Calculated properties

We ran GW (G0W0@PBE) on CuAu-I AlGaAs₂ and found that its calculated minimum direct band gap is 1.351 eV.

We ran RPBE on K2AgFeF6 (Fm-3m) (remark: not the ground state) and found that its net spin moment is 0.5 μ_B/atom.

We ran MACE-MPA-0 (machine-learned potential) on Zn₅Ni₅CaSr (Cmm2, orthorhombic) (uniaxial strain ε = +1.5% along [100]) and found that its elastic strain energy is 0.968 meV/atom and its uniaxial stress σ (positive in tension) is 1.275 GPa.

When NbTaN₂ (P6̄, hexagonal) (-0.8% isotropic strain within the (0001) plane) is calculated with PET-OMat-S (machine-learned potential), the cell volume per atom is 11 Å³/atom.

We ran optB86b-vdW on ScSi3 (Pm-3m) and found that its longitudinal sound velocity vl (polycrystalline) is 6.652 km/s, its shear sound speed (polycrystalline) is 3.540 km/s and its θD from elastic constants is 471.8 K.

In experiments on Cr2SrAs2 (I4/mmm), the ordered moment is 1.9 μB (for Cr, give or take 0.1, at 12 K, by neutron diffraction, on a polycrystal). When Cr₂SrAs₂ (I4/mmm, tetragonal) (uniaxial strain ε = +3.6% along [001]) is calculated with PBEsol, the average DOS within approximately ±0.2 eV of the Fermi level is 0.655 states/eV per atom and the largest atomic spin magnetic moment is 2.229 μB.

When Ge₂C (P3m1, trigonal) (under 6 GPa) is calculated with LDA, the average DOS within approximately ±0.4 eV of the Fermi level is 0.146 states/eV per atom.

When PtNiGeSi (Pm) is calculated with PBE, the cell volume per atom is 14 Å³/atom.